DFT results

Ge2Y2Zn (space group C2/m, monoclinic)
functional: r2SCAN
Drude plasma frequency: 1.91 eV
Fermi velocity vF (rms): 2.95 ×10⁵ m/s
figure of merit ρ0λ: 44.2 ×10⁻¹⁶ Ω m²
ωp,min: 1.71 eV
largest intraband plasma frequency: 2.02 eV
resistivity scaling figure of merit ρλ for the best axis: 38.6 ×10⁻¹⁶ Ω m²

calcium subnitride (space group R-3m, rhombohedral)
functional: r²SCAN+rVV10
ħω_p (intraband, unscreened): 2.82 eV
lowest principal unscreened plasma frequency: 0.90 eV
energy of the lowest-lying plasmon: 1.45 eV
interband transition threshold: 1.93 eV
width of the transparent region above the plasmon frequency: 0.48 eV
solar-weighted absorptance of an optically thick sample: 67 %
experiment: plasma energy = 2.78 eV (Drude-Lorentz fit to reflectivity)

NO2Ti6 (space group Pnnm, orthorhombic)
functional: r2SCAN
modulus of rigidity: 133 GPa
Young's modulus: 326 GPa
Poisson's coefficient ν: 0.23
density: 5.07 g cm⁻³
bulk modulus of elasticity: 199 GPa
universal elastic anisotropy index: 0.04

Hf2Pd2Zn3 (space group C2/m)
functional: r2SCAN
EFG Vzz (Hf): -6.40 ×10²¹ V/m²
Hf-site field-gradient asymmetry parameter: 0.01
Hf quadrupolar coupling constant CQ (absolute value): 522 MHz
highest-frequency Hf NQR line: 112 MHz
EFG Vzz (Pd): -4.58 ×10²¹ V/m²
Pd-site field-gradient asymmetry parameter: 0.84

CoO6TaTi (space group P42nm, tetragonal)
functional: r²SCAN+U shifted to the HSE06 gap
long-wavelength refractive index: 2.39
electronic part of the relative permittivity (εel): 5.72
n(589 nm): 2.51
birefringence in the long-wavelength limit: 0.155
birefringence at 589 nm: 0.172
Vd: 16

Ca2In2Mg (space group C2/m, monoclinic)
functional: r2SCAN
average QTAIM charge of Ca: 1.35 e
average QTAIM charge of Mg: 1.23 e
average QTAIM charge of In: -1.96 e

BiLa2MgNi (space group P4/mmm, tetragonal)
functional: r²SCAN+rVV10
ρ × λ (worst axis): 41.2 ×10⁻¹⁶ Ω m²

SrPtF5 (space group C2/c)
functional: r2SCAN
fraction of daylight transmitted by a 10-nm-thick film: 98 %
hyperbolic window width: 2.76 eV
average interband dielectric loss factor ε″ over the 800–2500 nm band: 0.02